DFT results

Ni2ZrTi [Pm] (1 + 1 superlattice) was studied in r2SCAN meta-GGA, where its cell volume per atom equals 15.1 Å3/atom.
Within SevenNet-l3i5 (machine-learned potential), Sr2Al2Sn3 [C2/m] is found to have an E_form of -0.34 eV/atom.
Cs2BaSrSb2 [Pmma] (periodic 2/2 multilayer) was studied in DFT (PBEsol), where its E_form equals -0.79 eV/atom.
Experiment gives BP (F-43m) a volume of 11.77 Å³/atom (diffraction). zinc blende boron phosphide was studied in DFT (PBEsol), where its cell volume per atom equals 11.6 Å3/atom.
CdI2-type silicon disulfide [P-3m1] was studied in HSE06+D3, where its computed bandgap equals 2.26 eV.
Within r2SCAN meta-GGA, Ca2SiGeO6 [Fm-3m] (periodic 1/1 multilayer) is found to have a computed bandgap of 3.00 eV.
Within MGGAC, vanadium diselenide [P-3m1] is found to have a magnetization M of 0.36 μB/atom.
Within r²SCANh, TiSnO4 [P2/c] (periodic 1/1 multilayer) is found to have a computed bandgap of 4.09 eV.
CoNiSi2 [Pmm2] (1 + 1 superlattice) was studied in PET-OMat-S (machine-learned potential), where its cell volume per atom equals 11.4 Å3/atom.
Within DFT (PBEsol), HfPd2Cu [P4/mmm] is found to have an E_form of -0.50 eV/atom.
Ca2Co2SnSi [P4mm] (periodic 1/1 multilayer) was studied in HSE06 hybrid DFT (remark: doubtful: it includes the strain energy of another functional's geometry), where its E_form equals -0.22 eV/atom.
ZrTiIr4Cu2 [P4/mmm] (periodic 1/1 multilayer) was studied in r2SCAN meta-GGA (remark: doubtful: the average over energy may be far from the value at the Fermi level itself, and can even change the other way), where its DOS within ~0.4 eV of EF equals 0.701 states/eV per atom.
Within r²SCAN+D3(BJ), ordered Zr0.5Ti0.5Te2 [C2/m] is found to have a DOS within ~0.4 eV of EF of 0.387 states/eV per atom.
PdPt2NiSiGe [P3m1] (periodic 2/2 multilayer) was studied in BEEF-vdW (remark: doubtful: it includes the strain energy of another functional's geometry), where its E_form equals -0.42 eV/atom.
PdNi3 [P63/mmc] was studied in TASK, where its DOS within ~0.4 eV of EF equals 1.479 states/eV per atom, its spin polarization near EF equals -82.99 % and its largest atomic spin magnetic moment equals 0.835 μ_B.
Within AM05, Zr4MnFeZn2 [P4/mmm] (periodic 1/1 multilayer) is found to have a R(589 nm) of 56.39 %, a refractive index at a wavelength of 589 nm of 3.511, an imaginary refractive index (589 nm) of 3.443, a refractive index at a wavelength of 193 nm of 1.138 and an imaginary refractive index (193 nm) of 2.268.
Within rSCAN, VRuNiPt [Pmmm] is found to have a DOS within ~0.4 eV of EF of 0.934 states/eV per atom.
Within DFT-LDA, Hf3Nb3Si2 [R32] (1 + 1 superlattice) is found to have a DOS within ~0.4 eV of EF of 1.164 states/eV per atom.
CsBaSb [P63/mmc] was studied in LMBJ, where its effective mass of electrons equals 0.34 m_0.
Within MEAM (force field), Mn3Fe3Co2 [Pmm2] (1 + 1 superlattice) is found to have a Debye temperature from elastic constants of 378.7 K.
HgCdSTe [R3m] was studied in AM05 (remark: doubtful: it includes the strain energy of another functional's geometry), where its E_form equals -0.26 eV/atom.
An isolated sheet of gallium selenide was studied in r²SCAN+D3(BJ), where its computed Eg (direct) equals 2.485 eV.
Within r2SCAN meta-GGA, Cd2HfAlPd4 [P4/mmm] (periodic 1/1 multilayer) is found to have an E_form of -0.60 eV/atom.
Within r2SCAN meta-GGA, VMoGe4 [Cmmm] (1 + 1 superlattice) is found to have a ρ of 8.187 g cm⁻³, an average distance from each atom to its closest neighbor of 2.654 Å, a unit-cell edge length a of 4.659 Å, a lattice constant b of 8.184 Å, a unit-cell parameter c of 4.654 Å and a mean nearest-neighbour (NN) distance of molybdenum for a coordination number of 10 of 2.698 Å.